- Sn2CuAgNi4 in P4/mmm, +1% uniaxial strain along [100]: PBEsol lattice constant c 6.175 Å, density 9.916 g/cm³, mean distance to the nearest neighbour 2.573 Å, shortest distance from Ag to its first shell of neighbours 2.648 Å, longest distance from Ag to its first shell of neighbours 3.088 Å, mean transverse strain -0.492 %
- ThGeSe in I4/mmm, +2.4% uniaxial strain along [100]: r2SCAN lattice constant c 17.51 Å, density 8.657 g/cm³, mean distance to the nearest neighbour 3.004 Å, shortest distance from Th to its first shell of neighbours 3.056 Å, longest distance from Th to its first shell of neighbours 3.137 Å, mean transverse strain -0.606 %; vs observed: unstrained ThGeSe (phase not stated): density = 8.75 g/cm³ (tetragonal, experimental density)
- HfSiO4 in P-6m2, -2% biaxial strain in the (10-10) plane: r2SCAN lattice constant c 9.223 Å, density 3.316 g/cm³, mean distance to the nearest neighbour 1.685 Å, shortest distance from O to its first shell of neighbours 1.598 Å, longest distance from O to its first shell of neighbours 1.917 Å, strain normal to the (10-10) plane 2.590 %; vs observed: unstrained HfSiO4 (zircon type (hafnon), I41/amd): density = 6.95 g/cm³ (synthetic)
- WS2 in P6_3/mmc, +1.2% uniaxial strain along [11-20]: PBE+D3(BJ) lattice constant c 12.11 Å, density 7.827 g/cm³, mean distance to the nearest neighbour 2.404 Å, shortest distance from W to its first shell of neighbours 2.404 Å, longest distance from W to its first shell of neighbours 2.414 Å, mean transverse strain -0.205 %; vs observed: unstrained WS2 (hexagonal, P63/mmc): density = 7.5 g/cm³ (298 K); unstrained WS2 (tungstenite, P63/mmc): a = 3.154, c = 12.362 Å
- MoP in P-6m2, +2% biaxial strain in the (10-10) plane: PBE lattice constant c 3.259 Å, density 7.077 g/cm³, mean distance to the nearest neighbour 2.473 Å, shortest distance from Mo to its first shell of neighbours 2.473 Å, longest distance from Mo to its first shell of neighbours 2.491 Å, strain normal to the (10-10) plane -1.528 %; vs observed: unstrained MoP (P-6m2): density = 7.34 g/cm³; unstrained MoP (WC type, hexagonal, P-6m2): a = 3.23, c = 3.207 Å
- alpha-Si3N4 in P31c, +0.8% biaxial strain in the (10-10) plane: PBE lattice constant c 5.705 Å, density 3.084 g/cm³, mean distance to the nearest neighbour 1.745 Å, shortest distance from N to its first shell of neighbours 1.739 Å, longest distance from N to its first shell of neighbours 1.769 Å, strain normal to the (10-10) plane -0.521 %; vs observed: unstrained Si3N4 (α, P31c): a = 7.752, c = 5.62 Å (wool, X-ray diffraction), density = 3.18 g/cm³ (x-ray diffraction)
- Be2KBO3F2 in R32, +0.8% uniaxial strain along [11-20]: PBEsol lattice constant c 18.74 Å, density 2.391 g/cm³, mean distance to the nearest neighbour 1.598 Å, shortest distance from B to its first shell of neighbours 1.376 Å, longest distance from B to its first shell of neighbours 1.377 Å, mean transverse strain -0.276 %; vs observed: unstrained Be2KBO3F2 (R32): a = 4.427, c = 18.744 Å (diffraction), density = 2.4 g/cm³ (single crystal)
- In2Ca in P6_3/mmc, +1% biaxial strain in the (10-10) plane: PBEsol lattice constant c 7.714 Å, density 5.621 g/cm³, mean distance to the nearest neighbour 3.007 Å, shortest distance from Ca to its first shell of neighbours 3.214 Å, longest distance from Ca to its first shell of neighbours 3.857 Å, strain normal to the (10-10) plane -0.596 %; vs observed: unstrained In2Ca (In2Ca type, P63/mmc): a = 4.9, c = 7.75 Å
- CuCoMn2Sb2 in P-4m2, -1.5% biaxial strain in the (100) plane: PBEsol lattice constant c 5.836 Å, density 7.990 g/cm³, mean distance to the nearest neighbour 2.497 Å, shortest distance from Co to its first shell of neighbours 2.475 Å, longest distance from Co to its first shell of neighbours 2.515 Å, strain normal to the (100) plane 1.331 %
- PbZnSTe in R3m: PBEsol (remark: doubtful) lattice constant c 21.93 Å
- high quartz (SiO2), +3% biaxial strain in the (10-10) plane: PBE lattice constant c 5.756 Å, density 2.305 g/cm³, mean distance to the nearest neighbour 1.634 Å, shortest distance from O to its first shell of neighbours 1.631 Å, longest distance from O to its first shell of neighbours 1.644 Å, strain normal to the (10-10) plane -3.051 %; vs observed: unstrained SiO2 (β-quartz, P6222): a = 5.01, c = 5.446 Å, density = 2533 kg/m³, or 2.533 g/cm³ (high-temperature phase)
- Ge7Si3 in R3m, +1% biaxial strain in the (11-20) plane: PBE lattice constant c 49.47 Å, density 4.275 g/cm³, mean distance to the nearest neighbour 2.442 Å, shortest distance from Ge to its first shell of neighbours 2.445 Å, longest distance from Ge to its first shell of neighbours 2.513 Å, strain normal to the (11-20) plane -0.394 %
- WIn6O12 in R-3, -0.5% uniaxial strain along [1-100]: r2SCAN lattice constant c 8.984 Å, density 7.518 g/cm³, mean distance to the nearest neighbour 2.023 Å, shortest distance from O to its first shell of neighbours 1.930 Å, longest distance from O to its first shell of neighbours 2.260 Å, mean transverse strain 0.170 %; vs observed: unstrained WIn6O12 (R-3): a = 9.472, c = 8.939 Å (diffraction)
- Ru2CaSrO6 in I-42m, +1.5% biaxial strain in the (100) plane: PBE lattice constant c 8.123 Å, density 5.767 g/cm³, mean distance to the nearest neighbour 2.108 Å, shortest distance from Ru to its first shell of neighbours 1.999 Å, longest distance from Ru to its first shell of neighbours 2.031 Å, strain normal to the (100) plane -1.475 %
- AlCo2Y2As in P4mm: PBE (remark: doubtful) lattice constant c 6.668 Å
- Al2Sc3N5 in R-3m, -1% biaxial strain in the (11-20) plane: PBE lattice constant c 37.29 Å, density 4.231 g/cm³, mean distance to the nearest neighbour 2.141 Å, shortest distance from Sc to its first shell of neighbours 2.201 Å, longest distance from Sc to its first shell of neighbours 2.212 Å, strain normal to the (11-20) plane 0.497 %